Compound; Symmetry; Case; Method; Remark; Result; experiment
stannite copper zinc silicon sulfide; I-42m, tetragonal; -; r²SCANh; -; static dielectric constant 8.5; -
V6Mo; R-3; (32-51) surface; r2SCAN; -; work function φ 4.31 eV; -
pyrophanite (manganese titanate); R-3, rhombohedral; temperature: 300; r2SCAN; without scattering by spins; "lattice thermal conductivity along the most conductive direction at 300 K (BTE, r2SCAN) 8.23 W/(m K); κL (avg., isotopically pure, 300 K, r2SCAN-BTE) 7.90 W/(m K); phononic thermal conductivity κph parallel to the crystallographic a axis at 300 K from the BTE at the r2SCAN level 8.23 W/(m K); κph(300 K) parallel to b from the Peierls–Boltzmann equation at the r²SCAN level 8.23 W/(m K); κL along c at 300 K (r2SCAN-BTE) 7.19 W/(m K)"; -
Bi2Rh3S2; I213, cubic; -; r²SCAN, for the best-conducting or the mean polarisation; above a zero of ε1 at 0.45 eV that is too damped to count; lowest plasmon energy ħω_p (highest-conductivity or averaged polarization) 20.04 eV; -
CaCuO7V2; P21/c, monoclinic; temperature: 300; Boltzmann equation in r²SCAN+U; without scattering by spins; "average κ_lat (r2SCAN+U, 300 K) 1.99 W/(m K); lattice thermal conductivity along the least conductive direction at 300 K (BTE, r2SCAN+U) 1.31 W/(m K); lattice thermal conductivity anisotropy κ_max/κ_min at 300 K (r2SCAN+U, BTE) 1.87"; -
Ho6S4Zn; Cmcm, orthorhombic; -; the free ion's multiplets; -; 300 K effective moment of the f-block ion in the free-ion limit 10.5 Bohr magnetons; -
Ni5V; C2/m, monoclinic; -; r2SCAN; -; heat of formation -0.13 eV/atom; -
BaO3Sr2; P-3m1, trigonal; -; r2SCAN; -; "phononic thermal conductivity κph parallel to the crystallographic a axis at 300 K from the BTE at the r2SCAN level 4.24 W/(m K); κph(300 K) parallel to b from the Peierls–Boltzmann equation at the r²SCAN level 4.24 W/(m K); κL along c at 300 K (r2SCAN-BTE) 4.16 W/(m K); MFP below which phonons contribute 50% of κ_lat at 300 K (r²SCAN, BTE) 19.4 nm; κL (avg., isotopically pure, 300 K, r2SCAN-BTE) 4.22 W/(m K); 4ph scattering rate Γ_4ph normalised by the total rate for heat-carrying modes at 300 K (BTE with r2SCAN force constants) 10.5 %"; -
BeSnP2; I-42d; temperature: 300, grain: 20, mass of: Be, mass: 24.3; Boltzmann equation in r²SCAN, with Be's mass set to 24.3; -; "wave-like tunneling fraction of the lattice thermal conductivity at 300 K from the Boltzmann transport equation in r2SCAN with the mass of one element altered 1.00 %; four-phonon contribution to the total scattering rate of heat-carrying phonons at 300 K with one element's mass modified (BTE, r2SCAN) 4.0 %; κ-weighted median phonon MFP at 300 K with mass substitution on one element (Boltzmann transport, r2SCAN meta-GGA) 287.1 nm; κL along a at 300 K (BTE, r2SCAN, one element's mass modified) 25.36 W/(m K); b-axis lattice thermal conductivity at 300 K (BTE, r2SCAN) with the atomic mass of one element changed 25.36 W/(m K); c-axis lattice thermal conductivity at 300 K from the Boltzmann transport equation in r2SCAN with the atomic mass of one element altered 24.01 W/(m K)"; -
CdCu2PbSeTe3; Cm, monoclinic; -; r²SCAN+rVV10; -; net magnetization 0.00 μ_B/atom; -
In3Sc3Zr2; Immm, orthorhombic; -; r2SCAN; -; bulk modulus B 79 GPa; -
Ag2AsSe3; Imm2, orthorhombic; (010) facet; r2SCAN; -; specific surface energy 0.20 J/m2; -
Al8Co5; I-43m, cubic; -; r2SCAN; -; net magnetization 0.00 μ_B/atom; -
SnSi3; P-4m2; -; r²SCAN+rVV10; -; "D_calc 3.62 g/cm3; decomposition energy (negative if stable) 122 meV per atom; E_coh 4.36 eV/atom"; -
Tc4Al11; P-1; -; r2SCAN; -; bulk modulus B 150 GPa; -
Ga5O12Sc3; Ia-3d, cubic; -; r2SCAN; -; computed electronic band gap 4.23 eV; -
K3O8ScV2; P-3m1, trigonal; -; r2SCAN; -; "D_calc 3.06 g/cm3; decomposition energy (negative if stable) -32 meV per atom; E_coh 5.55 eV/atom"; -
Fe5SiB2; I4/mcm; -; r2SCAN; -; "D_calc 6.92 g/cm3; decomposition energy (negative if stable) -3 meV per atom; E_coh 5.31 eV/atom; electronic density of states at the Fermi level N(EF) 0.52 per eV per atom"; -
AlO6Sm3; Cmc21, orthorhombic; -; r2SCAN; -; "dh 1.1 pC/N; lowest principal piezoelectric d coefficient (E ∥ polar axis) -1.01 pC/N; highest piezoelectric charge constant in shear 6.1 pC/N; maximum thickness-shear electromechanical coupling coefficient k² 1.5 %"; -
BCd2Pt6; Fm-3m, cubic; element: B; a learned potential, harmonic, on a structure that the potential relaxed and DFT didn't; -; "frequency of the softest zone-centre optic mode with a machine-learning interatomic potential (negative when imaginary) 71 cm^-1; ML-potential frequency of the top Gamma-point phonon excluding the LO shift 593 cm^-1; lowest phonon frequency at cell-doubling wavevectors from a machine-learning potential (negative if imaginary) 57 cm^-1; frequency of the most unstable phonon mode with a machine-learned interatomic potential (negative, or 0 if all modes are stable) 0 cm^-1; highest phonon frequency from a machine-learned interatomic potential 601 cm^-1; ⟨ωph⟩ (ML potential) 170 cm^-1"; -
B2Cu2S3Se; C2, monoclinic; gap: HSE06, wavelength: 589, thickness: 500; r²SCAN+rVV10 with independent particles and HSE06's gap, where absorption reaches 1 per μm; 0.67 eV above the gap; absorption onset (α = 1 μm⁻¹) 3.21 eV; -
γ-lithium iron(III) oxide; -; -; HSE06, on the structure from r²SCAN+U; -; optical dielectric constant 5.06; -
Cu2S3SeSiZn; P1, triclinic; -; an optimally tuned hybrid (PBE-based); -; "tuned percentage of short-range HF exchange 24.9 %; Wannier spread Ω of the orbital used for tuning 4.75 Å²"; -
Ga7InN8; Cm, monoclinic; -; r2SCAN; -; net magnetization 0.00 μ_B/atom; -
Ga3NO3; R-3m, rhombohedral; -; r2SCAN; -; heat of formation -1.61 eV/atom; -
CaNb2O4; Pbcm, orthorhombic; -; PBE0; -; average volume per atom 12.5 Å³ per atom; volume 12.55 Å³/atom (diffraction)
LiS4Sc3; Cmmm, orthorhombic; -; r2SCAN; -; phonon contribution to the resistivity at T = 300 K along the best-conducting axis 27.63 μΩ cm; -
AgCdCuSiTe4; I-4, tetragonal; -; r2SCAN; -; "D_calc 5.75 g/cm3; decomposition energy (negative if stable) 10 meV per atom; E_coh 2.92 eV/atom"; -
HfNdO6Sb; P312, trigonal; -; Boltzmann equation in r²SCAN; -; "Wigner coherence term as a fraction of the total lattice thermal conductivity at 300 K (r2SCAN, Boltzmann transport) 3.00 %; r2SCAN Boltzmann-transport lattice thermal conductivity anisotropy (highest/lowest direction) at 300 K 1.39; lowest directional κL at 300 K (r2SCAN, phonon BTE) 5.50 W/(m K); mean relative phonon linewidth at 300 K (BTE, r2SCAN) 1.30 %; average κL at 300 K (BTE, r2SCAN) 6.93 W/(m K); r2SCAN orientationally averaged lattice thermal conductivity κ_lat for 20 nm grains at 300 K 2.8 W/(m K)"; -
Ba3O5Rh; Immm, orthorhombic; (012) facet; r2SCAN; -; specific surface energy 0.85 J/m2; -
Al3IrSc3Si2; P-62m, hexagonal; -; r²SCAN, with independent particles; -; "extinction coefficient k of the film at 193 nm 2.39; real part of the film's complex refractive index at 193 nm 1.67; absorber thickness for OD = 3 at λ = 193 nm 45 nm"; -
Cs2PSe5; P-1, triclinic; -; HSE06; -; computed electronic band gap 2.33 eV; -